Calculations on TiV (Pm-3m, #221) with PBE yield a formation energy per atom of 0.07 eV/atom. With r²SCAN+rVV10, we obtain for Ba2CuF6 (Cmce, #64) a mass density of 5.63 g cm⁻³, a decomposition energy ΔEd (compound minus competing phases) of -23 meV per atom and an atomisation energy per atom of 5.03 eV/atom. With r²SCAN, we obtain for Ba3(AsO4)2 (tribarium diarsenate) (R-3m, #166) a calculated VBM–CBM gap of 5.17 eV. With PBE, we obtain for TaNbAs (Pnma, #62) a magnetization M of 0.00 μB/atom. In experiments on NaSbO3 (R-3), the volume is 12.92 Å³/atom (diffraction). With optB86b-vdW, we obtain for NaSbO3 (C2/m) an average volume per atom of 13.9 A^3/atom. In experiments on LaTe (Fm-3m), the density is 6.68 g/cm³ (cubic, theoretical density). Calculations on NaCl-type lanthanum monotelluride with PBE yield a mass density of 6.49 g cm⁻³, an atomisation energy per atom of 4.92 eV/atom and an electronic density of states at the Fermi level N(EF) of 0.77 per eV per atom. With PBE, we obtain for Ta3Os (I4/mmm, #139) a mass density of 17.88 g cm⁻³, an atomisation energy per atom of 8.47 eV/atom and an electronic density of states at the Fermi level N(EF) of 0.43 per eV per atom. With r²SCAN, we obtain for TlRa2PaO6 (P6_3mc, #186) (remark: the crystal is unstable) a decomposition energy per O2 released of 0.69 eV per molecule. Calculations on Cs2CuO2 (Imma, #74) with r²SCAN yield a formation energy per atom of -1.00 eV/atom. With derived from r²SCAN and from the RPA on formation and cohesion (on PBE's orbitals), we obtain for LaHTe (P-6m2, #187) a RPA correction to the formation energy of 0.09 eV/atom. Calculations on HgBeCrF4 (P4/n) with r²SCAN yield a magnetization M of 0.00 μB/atom. Calculations on LuScCuZn (P4/nmm, #129) with PBEsol yield a mass density of 7.91 g cm⁻³ and an electronic density of states at the Fermi level N(EF) of 0.73 per eV per atom.